First-principles data

hexagonal Re<sub>5</sub>Ni (P-62m, hexagonal) by r²SCAN → mean atomic volume 14 Å³/atom
cubic Ra<sub>2</sub>AcBiO<sub>6</sub> (Fm-3m, cubic) by PBEsol → mean atomic volume 18 Å³/atom
orthorhombic CuSi<sub>2</sub>O<sub>5</sub> (Ama2, orthorhombic) by r²SCAN+D4 → E<sub>form</sub> -2.4 eV/atom
trigonal Na<sub>2</sub>MnFeH<sub>6</sub> (P-3m1, trigonal) by PBE → E<sub>form</sub> -0.1 eV/atom
L12 PtCu<sub>3</sub> by PBE → bulk modulus B 169 GPa
trigonal Hf<sub>3</sub>Os<sub>2</sub>Ir (P-3m1, trigonal) by r²SCAN → max. atomic moment 0.34 μB, magnetization 0.07 T, magnitude of the spin polarisation P at the Fermi energy 63 %, min(E<sub>non</sub>-FM) − E<sub>FM</sub> 6 meV per magnetic atom
orthorhombic Mn<sub>2</sub>NbN<sub>3</sub> (Cmc2<sub>1</sub>, orthorhombic) by r²SCAN → net spin moment 0.0 Bohr magnetons per atom
Na3Y(CO3)3 (Ama2) by HSE06 → calculated band gap 6.9 eV
orthorhombic Fe<sub>2</sub>O<sub>3</sub> (Cmc2<sub>1</sub>, orthorhombic) by HSE06 → E<sub>g</sub> (HSE06) 4.15 eV; vs experiment: Fe2O3 (hematite (corundum type), R-3c): band gap = 2.0 eV (literature experiment)
Mn3GaC (R-3m) by PBE → net spin moment 0.0 Bohr magnetons per atom; vs experiment: Mn3GaC (Pm-3m): saturation moment per atom = 0.6622 μB (powder, in a saturating field, 4.2 K, high-field magnetisation)
tetragonal BaReO<sub>3</sub>N (P4<sub>1</sub>, tetragonal) by HSE06 → E<sub>form</sub> -1.8 eV/atom
Ta3BAs2 (P63/mmc) by PBE → mean atomic volume 16 Å³/atom
Th8C (Fm-3m) by r²SCAN+rVV10 → density 11.87 g cm⁻³, energy relative to competing phases 44 meV atom⁻¹, cohesive energy of the solid 6.56 eV/atom, DOS at E<sub>F</sub> 1.06 per eV per atom
orthorhombic Cs<sub>2</sub>Te (Pnma, orthorhombic) by r²SCAN → E<sub>form</sub> -1.2 eV/atom; vs experiment: formation enthalpy = -363 kJ/mol (at 298.15 K, by solution calorimetry)
ZrFe4P2H (P-4n2) by r²SCAN → max. atomic moment 1.99 μB, magnetization 1.10 T, magnitude of the spin polarisation P at the Fermi energy 28 %, min(E<sub>non</sub>-FM) − E<sub>FM</sub> 23.4 meV per magnetic atom
triclinic POI<sub>2</sub>Br (P-1, triclinic) by rev-vdW-DF2 → net spin moment 0.0 Bohr magnetons per atom
hexagonal YAuTl (P-62m, hexagonal) by r²SCAN → bulk modulus B 86 GPa
rock-salt ZnO (Fm-3m, cubic) by r²SCANh → mean atomic volume 10 Å³/atom; vs experiment: ZnO (P63mc): volume = 11.90 Å³/atom (293 K, diffraction)
K2SbF5 (Cmcm) by r²SCAN → net spin moment 0.0 Bohr magnetons per atom
triclinic VBO<sub>3</sub> (P-1, triclinic) by PBE → mean atomic volume 8 Å³/atom; vs experiment: VBO3 (R-3c): volume = 8.64 Å³/atom (diffraction)
orthorhombic RbCr(CO<sub>3</sub>)(OH)<sub>2</sub> (Cmcm, orthorhombic) by r²SCAN+U → E<sub>form</sub> -1.8 eV/atom
hexagonal RhPb (P-62m, hexagonal) by r²SCAN → mean atomic volume 21 Å³/atom; vs experiment: RhPb (P6/mmm): volume = 20.61 Å³/atom (diffraction)
CsFeF4 (P4/nmm) by r²SCAN+U → density 4.40 g cm⁻³, energy relative to competing phases -16 meV atom⁻¹
orthorhombic Cs<sub>2</sub>NiAs<sub>2</sub> (Cmcm, orthorhombic) by r²SCAN → mean atomic volume 32 Å³/atom